DFT results

According to r²SCAN, the (1 1 1) B8Ir8Ni13 surface (Fm-3m) (slab: large) has a r²SCAN adsorption energy of H2O of -0.61 eV, a r²SCAN adsorption energy of NH3 of -1.03 eV and a r²SCAN relative adsorption energy ΔΔE_ads(H2O − NH3) of 0.42 eV.
According to G₀W₀@r2SCAN, CsK3SeS (R-3m) has a calculated minimum direct gap minus fundamental gap from G0W0, excluding exciton binding of 0.13 eV.
According to r²SCAN, LuNi (Pnma) has a √⟨v_F²⟩ of 4.42 10⁵ m/s, a plasma energy along the a direction of 4.33 eV, an ωp,b of 4.46 eV and a plasma energy along the c direction of 3.05 eV.
At the r²SCAN level, Os3RhTe8 (R-3) shows a G-modulus of 88 GPa and a Young's modulus (Y) of 214 GPa.
At the HSE06 level, GeLi2S4Sr (I-42m) shows a calculated smallest valence-to-conduction band separation at the same k-point of 3.24 eV and a calculated band gap in the presence of spin-orbit coupling of 3.24 eV. Experimentally, it has a band gap of 3.75 eV (powder, optical absorption edge) and a band gap of 3.75 eV (tetragonal).
At the r²SCAN level, HfOsRe3Y (P6_3mc) shows a G-modulus of 69 GPa and a Young's modulus (Y) of 189 GPa.
At the r2SCAN+rVV10 level, a neutral Bi vacancy in Bi2Te3 (Fddd) (Bi-rich) shows an energy of formation of 1.92 eV.
At the r2SCAN+U ΔSCF, scaled to measurement level, Al4CaGd2O12Si (I4_1/acd) shows an est. first 4f-to-5d transition energy of Ce(III) in absorption of 2.68 eV.
According to r²SCAN, Ta48AuGe15 (P1) has a net spin moment of 0.00 Bohr magnetons per atom.
At the r²SCAN level, the (1 3 1) Al3NbTi2 surface (Cmmm) shows an E_surf of 1.91 J m-2.
At the RPBE level, the (0 0 1) AsGeZr surface (P4/nmm) shows a ΔE_H (RPBE) of -0.19 eV.
According to r2SCAN+rVV10, the (10-14) surface of Ba2TeS (R-3m) has an E_vac − E_VBM of 4.25 eV.